Calculated properties

## BS2 (space group P21/c)
PBE0 results
theoretical largest gap near EF: 3.994 eV
theoretical HOMO-LUMO gap: 3.994 eV

## CaI6Sr2, substitutional Se impurity at the I site (next to 2 Ca and 1 Sr) in a sheet, 1 of 18 replaced
HSEsol results
theoretical largest gap near EF: 2.784 eV
theoretical HOMO-LUMO gap: 1.968 eV
net magnetic moment of the simulation cell (spin only): 1 Bohr magnetons
highest spin magnetic moment among all atomic sites: 0.614 Bohr magnetons

## 3R-AgGaO2, substitutional Hf impurity at the Ga site, doped with 25% hafnium
HSE06 results
theoretical largest gap near EF: 1.746 eV
theoretical HOMO-LUMO gap: 0.000 eV
experiment: undoped AgGaO2 (α, delafossite, R-3m): band gap = 2.38 eV

## Al2Te4Zn (space group P-42m)
HSE06 results
theoretical largest gap near EF: 2.323 eV
theoretical HOMO-LUMO gap: 2.323 eV

## Cs2NaVF6 (space group R-3m), neutral V vacancy (site 2 of 2), 40-atom cell
r²SCAN results
remark: doubtful: the run may have ended in a false, metastable or unconverged electronic or spin state
theoretical largest gap near EF: 0.674 eV
theoretical HOMO-LUMO gap: 0.000 eV

## S2Se8Sn4Ti (space group P3m1), neutral antisite Se on the S sublattice (site 1 of 2), 60 atoms/cell
TM results
remark: doubtful: the cells may differ in a second way, such as a distortion that only some of them made, so their differences needn't come from the stated change
theoretical largest gap near EF: 0.269 eV
theoretical HOMO-LUMO gap: 0.269 eV

## ordered Ge0.5Si0.5O2 (space group Cmmm)
PBEsol results
theoretical largest gap near EF: 3.048 eV
theoretical HOMO-LUMO gap: 3.048 eV

## Hg5Se7Zn2 (space group P1), substitutional S impurity at the Se site (site 2 of 4), 1 of 14 replaced
B3LYP results
theoretical largest gap near EF: 0.699 eV
theoretical HOMO-LUMO gap: 0.699 eV

## Ga4In4Se5Te3 (space group Pm)
M08-SO results
theoretical largest gap near EF: 2.495 eV
theoretical HOMO-LUMO gap: 2.495 eV

## ordered In0.125Al0.875N (space group Cm), neutral missing Al atom (site 2 of 5), 32 atoms/cell
HSE06 results
remark: doubtful
theoretical largest gap near EF: 1.440 eV

## post-perovskite GeMgO3, substitutional Se impurity at the Ge site, 1 of 6 replaced
DD-RSH-CAM results
theoretical largest gap near EF: 5.205 eV
theoretical HOMO-LUMO gap: 5.205 eV
experiment: undoped GeMgO3 (Pbca): optical gap = 5.68 eV (polycrystal, 295 K, diffuse reflectance)

## cubic BaSnO3 (space group Pm-3m), Gd substituting for Ba, 12.5% Gd
r²SCAN results
theoretical largest gap near EF: 1.737 eV
theoretical HOMO-LUMO gap: 0.000 eV
experiment: undoped BaSnO3 (perovskite, Pm-3m): band gap = 3.1 eV